First-principles data

Formula & Space group & Case & Functional & Volume [A^3/atom] & measured \\
\hline
Y$_{4}$N & C2/c & - & DFT-PBEsol & 26.8 & - \\
RuPt4Au & Amm2 & - & DFT-r2SCAN & 15.4 & - \\
Cr$_{2}$Mn$_{3}$Al & P4/mmm & - & DFT-PBEsol & 11.2 & - \\
Mn$_{2}$Co$_{4}$SiGe & P4/mmm & superlattice, 1/1 stacking & DFT-PBEsol & 11.0 & - \\
HfCo$_{4}$Zn & F$\bar{4}$3m & - & SevenNet-l3i5 (machine-learned potential) & 12.7 & - \\
LaAu4Ag & F-43m & - & DFT-HSE06 & 20.6 & - \\
TaNbCo & P4/nbm & 2 + 2 superlattice & PET-OMat-S (machine-learned potential) & 15.6 & - \\
BaPd$_{2}$Ga & R$\bar{3}$m & - & DFT-r2SCAN & 23.7 & - \\
Nb$_{4}$FeCu & P4/mbm & superlattice, 2/2 stacking & DFT-r2SCAN & 15.7 & - \\
beta-HgS & - & - & DFT-r2SCAN & 26.2 & volume 25.05 Å³/atom (diffraction) \\
AlGaN$_{2}$ & P3m1 & superlattice, 1/1 stacking & PET-MAD-S 1.6 (machine-learned potential) & 10.9 & - \\
Co$_{3}$Ni$_{3}$Pt$_{2}$ & Pmmm & superlattice, 1/1 stacking & DFT-PBEsol & 11.7 & - \\
Hf2InN & R-3m & - & DFT-PBEsol & 16.4 & - \\
Nb$_{5}$V$_{5}$Cr$_{2}$ & Pmma & superlattice, 2/2 stacking & DFT-r2SCAN & 14.9 & - \\
Y2Co4SiGe & C2/m & 2 + 2 superlattice & SevenNet-0 (machine-learned potential) & 15.9 & - \\
AgInSe$_{2}$ & Pmn2$_{1}$ & - & PET-OMat-S (machine-learned potential) & 29.3 & AgInSe2 (I-42d): volume 27.27 Å³/atom (diffraction) \\
Co$_{2}$ZrSiGe & Cmme & superlattice, 2/2 stacking & DFT-PBEsol & 13.7 & - \\
CoNiSi$_{2}$ & Pmm2 & superlattice, 3/3 stacking & PET-OMat-S (machine-learned potential) & 11.4 & - \\
ZrMnZn$_{3}$Cu & R3m & - & SevenNet-l3i5 (machine-learned potential) & 15.0 & - \\
TaNbRu$_{2}$Co$_{2}$Al$_{2}$ & P$\bar{4}$m2 & superlattice, 1/1 stacking & MACE-MPA-0 (machine-learned potential) & 14.0 & - \\
Zr2NbVC2N2 & P2/m & 2 + 2 superlattice & DFT-r2SCAN & 11.2 & - \\
VPdPt$_{4}$ & C2/m & - & DFT-r2SCAN & 14.8 & - \\
laitakarite (Bi$_{4}$Se$_{2}$S) & - & - & r2SCAN+D3(BJ) & 29.9 & - \\
CaIrPtGe$_{2}$ & P4/nmm & - & HSE12s & 18.2 & - \\
Mn$_{3}$Fe$_{3}$Co$_{2}$ & P2$_{1}$/m & superlattice, 2/2 stacking & MEAM (force field) & 11.7 & - \\
HfTiO & P2/c & superlattice, 2/2 stacking & DFT-PBEsol & 13.5 & - \\
YInN & P3m1 & superlattice, 4/4 stacking & PET-OMat-S (machine-learned potential) & 19.1 & - \\
Ba$_{2}$Au$_{3}$Al$_{4}$As & P$\bar{4}$m2 & - & PET-OMat-S (machine-learned potential) & 23.1 & - \\
Rb2ZrBr6 & Fm-3m & - & DFT-r2SCAN & 34.6 & - \\
CsKBa2Sb2 & P-6m2 & 2 + 2 superlattice & DFT-HSE06 & 40.8 & - \\
Mo$_{2}$NiPt & Pmm2 & superlattice, 1/1 stacking & EAM (force field) & 14.8 & - \\
CdHfPd$_{2}$ & Fm$\bar{3}$m & - & DFT-HSE06 & 17.4 & - \\